Computed values

r²SCAN+D4 gives MoV6S14 (P6_3/m) a volume of 17.8 Å3/atom. HSEsol predicts that AgBiCu15Ga8Al7Te32 (P-4) has a volume of 27.3 Å3/atom. DFT-r2SCAN predicts that BiAl3Au2 (R-3m) has a volume of 21.2 Å3/atom. In experiments on Ge (Fd-3m), the volume is 22.64 Å³/atom (298 K, diffraction). DFT-r2SCAN gives β-tin Ge (I4_1/amd) a volume of 18.7 Å3/atom. r²SCAN+rVV10 predicts that Nb4HSe8 (P6_3/mmc) has a volume of 20.7 Å3/atom. DFT-HSE06 predicts that SnHf2O5 (P2_1/c) has a volume of 13.2 Å3/atom. DFT-r2SCAN gives Na3TmSi2O7 (P63) a volume of 13.2 Å3/atom. DFT-r2SCAN gives Ir3CoTc6 (P2_1/m) a volume of 13.8 Å3/atom. DFT-r2SCAN gives Pd14MnLiS16 (P1) a volume of 17.5 Å3/atom. DFT-r2SCAN predicts that Hf5Tl2B8 (P-3m1) has a volume of 12.7 Å3/atom. DFT-r2SCAN gives ErPt2Al3 (P6/mmm) a volume of 17.3 Å3/atom. DFT-PBEsol predicts that Nb3Pd7Te2 (Immm) has a volume of 18.4 Å3/atom. r²SCAN+rVV10 predicts that SmSe2S (Cmcm) has a volume of 22.7 Å3/atom. r²SCAN+rVV10 gives W20Ta26BaAs4 (P4/mmm) a volume of 17.6 Å3/atom. DFT-r2SCAN predicts that LiScTe2 (P3m1) has a volume of 28.6 Å3/atom. DFT-r2SCAN gives Zn2Pt6Ni (Amm2) a volume of 14.3 Å3/atom. DFT-r2SCAN predicts that Ni2Co3Te (P6_3/m) has a volume of 13.6 Å3/atom. r²SCAN+rVV10 gives PbLi2TeO6 (Pnn2) a volume of 10.8 Å3/atom. r²SCAN+rVV10 gives Mo2Ta5Pd2N6 (R3m) (treated as non-magnetic) a volume of 11.6 Å3/atom. DFT-r2SCAN gives Ni5GeTe2 (I4/mmm) a volume of 16.5 Å3/atom. DFT-r2SCAN predicts that KBC7 (Pmmm) has a volume of 13.1 Å3/atom. r²SCAN+rVV10 gives SrBi2Se4 (R-3m) a volume of 29.6 Å3/atom. DFT-r2SCAN gives CuTa16Ge4C8Se8 (P6_3/mmc) a volume of 15.8 Å3/atom. When Cr2B (I4/mcm) is measured, the volume is 9.67 Å³/atom (diffraction). DFT-r2SCAN predicts that Cr2B (I4/mcm) has a volume of 9.2 Å3/atom.